Simulation summary

When Ta2WO7 (P21/c) is calculated with r²SCAN+rVV10, the E_form is -2.83 eV per atom.
When Mn2Ni3Si3 (P21/m) is calculated with r2SCAN, the E_form is -0.47 eV per atom.
When V2O3 (Fddd) is calculated with r2SCAN, the E_form is -2.58 eV per atom. In experiments on V2O3 (R-3c), the formation enthalpy is -1219 kJ/mol (298 K, Kubaschewski thermochemical tables).
We ran r2SCAN on ScGe3N5 (P21/m) and found that its E_form is -0.42 eV per atom.
When YAu3S3 (Fddd) is calculated with r²SCAN+rVV10, the E_form is -0.84 eV per atom.
When TiRuTeO7 (P21/c) is calculated with r²SCAN+rVV10, the E_form is -1.73 eV per atom.
We ran r2SCAN on ZrNb2O5 (P-1) and found that its E_form is -2.97 eV per atom.
When Nb3Mn (Pm-3n) is calculated with r2SCAN, the E_form is -0.01 eV per atom.